DFT results

Within PBE+rVV10L, Mn₂PCl (P-6m2) is found to have a highest spin moment of any atom of 3.683 μ_B.
Within DFT (LDA), CrI₂ (chromium diiodide) (P2₁) (-3% axial strain along [100] at fixed cross-section) is found to have a highest spin moment of any atom of 3.857 μ_B. Experimentally, unstrained CrI2 (Cmc21) has an ordered moment of 2.95 μB (for Cr, 8 K, time-of-flight neutron powder diffraction).
Within hybrid DFT (HSE06), CdCl2-type cobalt(II) chloride is found to have a highest spin moment of any atom of 2.668 μ_B. Experimentally, it has an ordered moment of 3.1 μB (rhombohedral, for Co, neutron diffraction).
Within DFT (r2SCAN), MnIn2O4 (Fd-3m) is found to have a highest spin moment of any atom of 4.084 μ_B.
Eu₂CdB₆O₁₂ (R-3) was studied in PBE+U, where its highest spin moment of any atom equals 6.740 μ_B.
NiPS₃ (nickel thiophosphate) (C2/m) (+0.5% [100] uniaxial strain) was studied in DFT (LDA), where its highest spin moment of any atom equals 0.892 μ_B. As measured, unstrained NiPS3 (monoclinic layered honeycomb, C2/m) has an ordered moment of 1.05 μB (for Ni, quoted from earlier experiment).
Within DFT (r2SCAN), BaNi₂Cr₂O₈ (P1) is found to have a highest spin moment of any atom of 1.630 μ_B.
Within hybrid DFT (HSE06), GdAlO₃ (gadolinium aluminate) (R-3c) (+3% [1-100] uniaxial strain) is found to have a highest spin moment of any atom of 6.851 μ_B. In experiments on unstrained GdAlO3 (Pnma), the ordered moment is 6.1 μB (for Gd, below 0.83 of the Néel temperature, neutron diffraction).
Within DFT (PBE), ordered Na₀.₅Li₀.₅NiO₂ (C2/m) (under biaxial strain of +1% in the (001) plane) is found to have a highest spin moment of any atom of 0.726 μ_B, an energy relative to the unstrained structure of 1.341 meV atom⁻¹ and a mean in-plane stress σ_∥ (positive = tensile) of 2.210 GPa.
Within WC, FeCl₂ (iron(II) chloride) (C2/m) (+0.5% [010] uniaxial strain) (remark: not the ground state) is found to have a highest spin moment of any atom of 3.466 μ_B. As measured, unstrained FeCl2 (hexagonal, R-3m) has an ordered moment of 4.4 μB (for Fe, neutron diffraction).
Within DFT (r2SCAN), CsZnFeF6 (Imma) is found to have a highest spin moment of any atom of 4.270 μ_B.
Within LDA+U, HfVO₄ (P-4m2) (pressure: 20 GPa) is found to have a highest spin moment of any atom of 0.862 μ_B.
Within PBEsol+U, KNaFeF₄ (Amm2) (constrained to the KNaMnF₄ lattice) is found to have a highest spin moment of any atom of 3.385 μ_B.
BaMn3Sn4O12 (Im-3) was studied in DFT (r2SCAN), where its highest spin moment of any atom equals 4.550 μ_B.
paraelectric hexagonal YMO was studied in rSCAN, where its highest spin moment of any atom equals 3.759 μ_B. In the lab, YMnO3 (hexagonal, P63cm) shows an ordered moment of 3.24 μB (for Mn, 6 K, neutron powder diffraction).
Within revTPSS, HFeO2 (P-1) is found to have a highest spin moment of any atom of 3.807 μ_B. Experimentally, HFeO2 (goethite, Pnma) has an ordered moment of 3.8 μB (for Fe).
Within revPBE, an ultrathin sheet of CrFeBr₆ (strained +0.8% along both in-plane axes) (remark: not the ground state) is found to have a highest spin moment of any atom of 3.804 μ_B.
H₁₂CrAs₄Cl₂I (C2/m) was studied in PBE0, where its highest spin moment of any atom equals 2.991 μ_B.
La₅Fe₂Co₁₇ (R-3m) was studied in DFT (PBE), where its highest spin moment of any atom equals 2.590 μ_B.
RbMnBi (P4/nmm) was studied in DFT (PBE), where its highest spin moment of any atom equals 3.879 μ_B. When it is measured, the ordered moment is 4.24 μB (for Mn, at 4.2 K, by neutron diffraction, on a powder).
Ca₂Ti₂MnO₈ (C2/m) (under biaxial strain of +2% in the (001) plane) was studied in DFT (LDA), where its highest spin moment of any atom equals 2.871 μ_B.
Within DFT (PBE), murashkoite (iron monophosphide) (under biaxial strain of +3% in the (010) plane) is found to have a highest spin moment of any atom of 0.654 μ_B. In the lab, unstrained FeP (MnP-type orthorhombic, helimagnetic, Pnma) shows an ordered moment of 0.46 μB (for Fe, neutron diffraction).
Within DFT (PBEsol), an ultrathin sheet of AlFeP₂S₆ (ε = +2.4% along the shortest lattice translation, zero transverse strain) is found to have a highest spin moment of any atom of 2.693 μ_B, an energy relative to the unstrained structure of 3.982 meV atom⁻¹ and a σ_2D (uniaxial, tensile positive) of 1.873 N/m.
Within HSE03, MgCoO₂ (Pmn2₁) is found to have a highest spin moment of any atom of 2.664 μ_B.